Calculations on cubic Ca3CdO4 [Pm-3m] with r²SCAN yield an atomic volume of 14 Å³ per atom. With r²SCAN, we obtain for Na11TlRh6F36 [P3] a ΔHf of -2.3 eV per atom. With r2SCAN+rVV10, we obtain for triclinic AlV(P2O7)2 [P-1] a net spin moment of 0.0 μB per atom. Calculations on monoclinic TaNb3Ir5Ga [P2/m] with LDA yield an atomic volume of 15 Å³ per atom. With r²SCAN, we obtain for orthorhombic Sr4NiPd3B4N4 [Pccm] a modulus of rigidity of 59 GPa and an E of 151 GPa. Calculations on TiTaAuN [R-3m] with r²SCAN yield a density of 13.09 g/cm3, a formation energy with respect to competing phases of 63 meV per atom, a cohesion energy of 6.21 eV per atom and a DOS(EF) of 0.68 per eV per atom. Calculations on the (010) surface plane of orthorhombic La3Fe2Sb6 [Cmme] with r²SCAN yield an E_vac − EF of 3.6 eV. With r2SCAN+U, we obtain for Na3Dy4Cu24ZnO32 [I23] a density of 6.90 g/cm3, a formation energy with respect to competing phases of 41 meV per atom and a DOS(EF) of 0.11 per eV per atom. With HSE06, we obtain for orthorhombic In2SiO4F2 [Pnma] a calculated minimum vertical gap between the valence and conduction bands of 4.73 eV and a calculated band gap with SOC of 4.46 eV. Calculations on rhombohedral Gd7ScSi6O24 [R3] with r²SCAN (remark: the magnetic order is undecided) yield a maximum local magnetic moment of 6.88 Bohr magnetons, a magnetisation μ0M of 0.17 T and an E(lowest non-FM order) − E(FM) of -1 meV per magnetic atom. Calculations on cubic Ni20GaGe2B6 [Fm-3m] with r²SCAN yield a ΔHf of -0.3 eV per atom. Calculations on tetragonal PdPtIn2 [P4/mmm] with r²SCAN yield an atomic volume of 18 Å³ per atom. Calculations on cubic LiCa6Cu22 [Fm-3m] with r²SCAN yield a net spin moment of 0.0 μB per atom. With r²SCAN, we obtain for RaRhAl4 [Pmma] a ΔHf of -0.5 eV per atom. Calculations on the (02-1) surface of Y5TaWO12 [P-1] with r²SCAN yield a specific surface energy of 1.2 J/m². With r²SCAN, we obtain for K3PtO4 [I4/mmm] a ΔHf of -1.2 eV per atom. Calculations on hexagonal calcium telluride (CaTe) [P6_3/mmc] with the study of doping limits (r2SCAN+rVV10, against HSE06's band edges) yield a CBM energy minus n-type Fermi-level pinning energy of -0.60 eV, a lowest Fermi level attainable by p-type doping, referenced to the VBM of -0.05 eV and a max(n-type doping limit below CBM, p-type doping limit above VBM) of -0.05 eV. With r²SCAN, we obtain for hexagonal Hf3Tl2B4 [P-6m2] an area-averaged γ of the equilibrium crystal shape (ECS) of 0.88 J/m², a percentage of total facet area from the dominant form in the equilibrium morphology of 69 %, a Wulff shape flatness of 4.08, an elongation of the equilibrium crystal habit of 1, an equilibrium crystal shape (ECS) sphericity Ψ of 0.66 and a 5 nm particle formation energy of -0.517 eV per atom. Calculations on orthorhombic lithium stannate (Li2SnO3) [Immm] with r²SCAN yield a net spin moment of 0.0 μB per atom. With PBEsol, we obtain for NaSr6O6(O2) [P21/m] a modulus of rigidity of 42 GPa and an E of 106 GPa. Calculations on trigonal NaAcMg4Zn12N12 [P312] with r2SCANh yield a density of 6.17 g/cm3 and a formation energy with respect to competing phases of 51 meV per atom. Calculations on hexagonal Hf2WC3 [P6_3/mmc] with r²SCAN yield a ΔHf of -0.8 eV per atom. As measured, TaSi2 (P6222) has a bulk modulus of 192.5 GPa (295 K, resonant ultrasound spectroscopy). Calculations on C40 TaSi2 [P6222] with r²SCAN yield a compression modulus of 196 GPa. With r²SCAN, we obtain for MgZnSiO4 [Pnma] an atomic volume of 10 Å³ per atom. Calculations on the (110) surface of Sr2InAlO5 [Ima2] with r²SCAN (remark: may be polar) yield a specific surface energy of 1.4 J/m². When V2O5 (Pmmn) is measured, the electron affinity is 6.46 eV. Calculations on the (001) surface plane of tetragonal vanadium(V) oxide (V2O5) [P4/n] with r2SCAN+rVV10 yield an E_vac − E_CBM (semilocal DFT) of 7.01 eV and an ionization energy (IE) calculated with a semilocal XC functional of 8.59 eV. Calculations on the (001) surface plane of triclinic magnesium tungsten oxide (MgWO4) [P-1] with r²SCAN yield a specific surface energy of 0.6 J/m². Calculations on monoclinic Ni6GaGe2Sb [P2_1/c] with r²SCAN yield a compression modulus of 161 GPa. With r2SCAN+rVV10, we obtain for tetragonal RbNbTeO6 [P-4m2] an atomic volume of 15 Å³ per atom. Calculations on Nd6Y6B5I49 [C2] with HSE06 (remark: 4f levels left out) yield a calculated E_gap of 3.7 eV. With r²SCAN, we obtain for orthorhombic Ca4Bi6O13 [Amm2] an electron band mass of 0.38 mₑ. Calculations on monoclinic silver fluorosilicate (Ag2SiF6) [C2/m] with r²SCAN yield a compression modulus of 26 GPa.